{"formula": "SnPt₂O₆", "sg": "No. 10", "xc": "HSE06", "computed minimum direct energy gap [eV]": 3.35, "density [g cm⁻³]": 6.50, "formation energy with respect to competing phases [meV/atom]": 48}
{"formula": "Ag2In2Te3S", "sg": "C2", "xc": "HSE06", "computed minimum direct energy gap [eV]": 1.06, "computed SOC-corrected band gap [eV]": 0.91}
{"formula": "AlGaZnGeN₄", "sg": "No. 82", "xc": "HSE06", "computed minimum direct energy gap [eV]": 3.55, "density [g cm⁻³]": 5.45, "formation energy with respect to competing phases [meV/atom]": 19}
{"formula": "Be₄GeTe₅", "sg": "No. 156", "xc": "HSE06", "computed minimum direct energy gap [eV]": 2.27}
{"formula": "ZrAg₃TeI₅", "sg": "No. 8", "xc": "HSE06", "computed minimum direct energy gap [eV]": 2.01, "computed SOC-corrected band gap [eV]": 1.72}
{"formula": "β-TaON", "lab value": "smallest direct gap = 2.67 eV (powder, optical)", "xc": "HSE06", "computed minimum direct energy gap [eV]": 3.38}
{"formula": "Ti₈O₅N₃F₈", "sg": "No. 6", "xc": "r2SCAN", "computed minimum direct energy gap [eV]": 0.21}
{"formula": "CdAg₂O₄", "sg": "No. 141", "xc": "HSE06", "computed minimum direct energy gap [eV]": 2.27, "computed SOC-corrected band gap [eV]": 1.99}
{"formula": "GaBeBO₄", "sg": "No. 82", "xc": "HSE06", "computed minimum direct energy gap [eV]": 6.74, "density [g cm⁻³]": 4.17, "formation energy with respect to competing phases [meV/atom]": 15}
{"formula": "Mg2GaSbTe2", "sg": "P3m1", "xc": "HSE06", "computed minimum direct energy gap [eV]": 1.18}
{"formula": "In₂AsP", "sg": "No. 33", "xc": "HSE06", "computed minimum direct energy gap [eV]": 0.92, "density [g cm⁻³]": 5.15, "formation energy with respect to competing phases [meV/atom]": 9}
{"formula": "Cu₂CaO₃", "sg": "No. 65", "xc": "HSEsol", "computed minimum direct energy gap [eV]": 3.51, "density [g cm⁻³]": 5.13, "formation energy with respect to competing phases [meV/atom]": 29}